First-principles data

According to DSH, monoclinic Zn3SO2 (space group Pm, no. 6) has a calculated band gap of 2.13 eV.
According to MACE-MPA-0 (machine-learned potential), orthorhombic intermetallic Cu2Au (space group Cmcm, no. 63) has a volume of 14.2 Å³/atom.
At the GGA-PBEsol level, tetragonal InGaB2N4 (space group I-42m, no. 121) shows a bulk modulus of 239 GPa.
At the HSE level, tetragonal intermetallic Ti4RhPd (space group P4/mmm, no. 123) shows a volume of 15.5 Å³/atom.
According to HSE, tetragonal intermetallic Hf2Ga (space group I4/mcm, no. 140) has a calculated band gap of 0.00 eV. As measured, it has a band gap of 0 eV (C16 (Al2Cu type), a metal, no gap).
At the HSE level, rhombohedral In4PAsSb2 (space group R3m, no. 160) shows an energy of formation of -0.24 eV/atom.
According to PET-OMAD-S (machine-learned potential), beta-digallium triselenide (space group Cc, no. 9) has a shear modulus (Hill average) of 22.75 GPa, a Young's modulus (Hill average) of 54.79 GPa, a Poisson's ratio (Hill average) of 0.204, a longitudinal speed of sound in a polycrystal of 3.462 km/s, a transverse speed of sound in a polycrystal of 2.111 km/s and an elastic Debye temperature of 239.0 K. Experiment gives Ga2Se3 (F-43m) a Young's modulus of 60.5 GPa (Berkovich nanoindentation).
According to HSE, rhombohedral intermetallic BaCaCuGa (space group R3m, no. 160) has a volume of 33.6 Å³/atom.